DFT results

- SrNiCuSi in R3m: r2SCAN-L volume 19.0 Å³/atom
- PbHfO3 in R3m: r2SCAN volume 14.2 Å³/atom; vs experimental value: PbHfO3 (Pbam): volume = 14.10 Å³/atom (100 K, diffraction)
- LuYO4 in Cm: BLYP volume 13.2 Å³/atom
- CoNi3 in R-3m: PBEsol volume 10.4 Å³/atom